Simulation summary

formula, space group, case, functional, remark, maximum zone-center phonon frequency (no LO-TO splitting) [cm-1], experiment
AlB2N3, P-4m2, at 3 GPa, PBEsol, without LO-TO splitting, 1161, -
CrRh2, Immm, on the lattice of MoRh2, MACE-MPA-0 (machine-learned potential), without LO-TO splitting, 149, -
AlB2, P6/mmm, -, vdW-DF3-opt1, without LO-TO splitting, 981, "highest zone-centre phonon 980 cm⁻¹ (hexagonal AlB2-type, Raman scattering)"
Ag2CdGeS2Se2, Fmm2, -, WC, without LO-TO splitting, 343, -
Ru2CuAl6, P-3m1, -, PBEsol, without LO-TO splitting, 321, -
CdMg3S2Te2, Pm, "+1.5% biaxial strain in the (001) plane, other dimensions held", r2SCAN, without LO-TO splitting, 338, -
MgTaPt2, Pmm2, -, PET-OMAD-S (machine-learned potential), without LO-TO splitting, 289, -
TaMo8, I4/mmm, -, EAM (force field), without LO-TO splitting, 252, -
HfNb2Ru3, P4/mmm, -, PBEsol, without LO-TO splitting, 181, -
InSnSb, P6_3mc, +1.2% uniaxial strain along [0001], PET-OMAD-S (machine-learned potential), without LO-TO splitting, 130, -
Mo4GaGe, P4/mmm, -, MACE-MPA-0 (machine-learned potential), without LO-TO splitting, 225, -
Sn2PbSi, P-6m2, -, HSE06, without LO-TO splitting, 417, -
RbAg2CuS2, I4/mmm, -, MACE-MPA-0 (machine-learned potential), without LO-TO splitting, 416, -
CuSiO3, Pmma, +0.5% biaxial strain in the (001) plane, SevenNet-0+D3(BJ) (machine-learned potential), not the ground state; without LO-TO splitting, 905, -
Ba3SeTe2, Immm, -, PET-MAD-S 1.6 (machine-learned potential), without LO-TO splitting, 112, -
CrB-type YGe, -, "-3.6% uniaxial strain along [100], other dimensions held", optB88-vdW, without LO-TO splitting, 213, -
Sn3SeS5, P3m1, "+1.5% biaxial strain in the (0001) plane, other dimensions held", rVV10, without LO-TO splitting, 312, -
Mg2InGa3O8, R-3m, -, PBEsol, without LO-TO splitting, 650, -
Mg2Zn3S2Se3, R3m, -, r2SCAN, without LO-TO splitting, 380, -
GaAl2As3, P3m1, -, PBEsol, without LO-TO splitting, 369, -
NbAu2, P6/mmm, at 12 GPa, PET-OMAD-S (machine-learned potential), without LO-TO splitting, 199, -
VTe2, R3m, on the lattice of TaTe2, rVV10, without LO-TO splitting, 258, -
MgCdZn2S4, Cm, +0.8% biaxial strain in the (001) plane, r2SCAN, without LO-TO splitting, 349, -
Si4C3Ge, I-42m, at 5 GPa, PBEsol, without LO-TO splitting, 771, -